DFT results

formula  space group  system  theory  result  observed
Ca₁₁Fe₂N₁₀  Cm, no. 8  -  HSE  calculated band gap 1.60 eV  -
tetragonal calcium titanium oxide  -  -  r²SCAN  calculated band gap 2.73 eV  CaTiO3 (Pnma): band gap = 3.5 eV (approximate value)
γ-tantalum oxynitride  -  -  HSE  calculated least direct gap 3.64 eV; calculated band gap with spin-orbit coupling 3.40 eV  smallest direct gap = 2.59 eV (powder, optical), optical gap = 2.15 eV (roughly, at an unstated temperature)
AlGa₇O₁₂  P1̄, no. 2  -  HSE06 with spin-orbit coupling where it matters, over all directions  mean electron effective mass 0.30 m_e  -
Sr2PaF11  Ibam  -  r²SCAN  formation energy -3.51 eV/atom  -
CaLa₂Se₄  I4̄2d, no. 122  -  r²SCAN  density 5.66 g/cm³; energy above competing phases 15 meV/atom; cohesive energy 5.20 eV/atom  -
Ti2Co5GaB2  P4/mbm  (100) surface  r²SCAN  surface energy 2.76 J/m2  -
CuHgInTe₃  Cm, no. 8  -  HSE  net magnetic moment 0.00 μB/atom  -
Cl₃La₄S₂  P3̄m1, no. 164  -  r2SCAN+rVV10  formation energy -2.38 eV/atom  -
Co  Fm-3m  -  r2SCAN+rVV10  shear modulus 111 GPa; Young's modulus 284 GPa  Young's modulus = 199.7 GPa (β (fcc), 298 K); Co (hcp, P63/mmc): shear modulus = 75.8 GPa
AgNbO3  Cmcm  -  r²SCAN  density 6.82 g/cm³; energy above competing phases 25 meV/atom; cohesive energy 5.63 eV/atom  AgNbO3 (phase not stated): density = 6.8 g/cm³ (theoretical (X-ray) density)
RuSc₂  I4/mmm, no. 139  -  r²SCAN  shear modulus 50 GPa; Young's modulus 125 GPa  -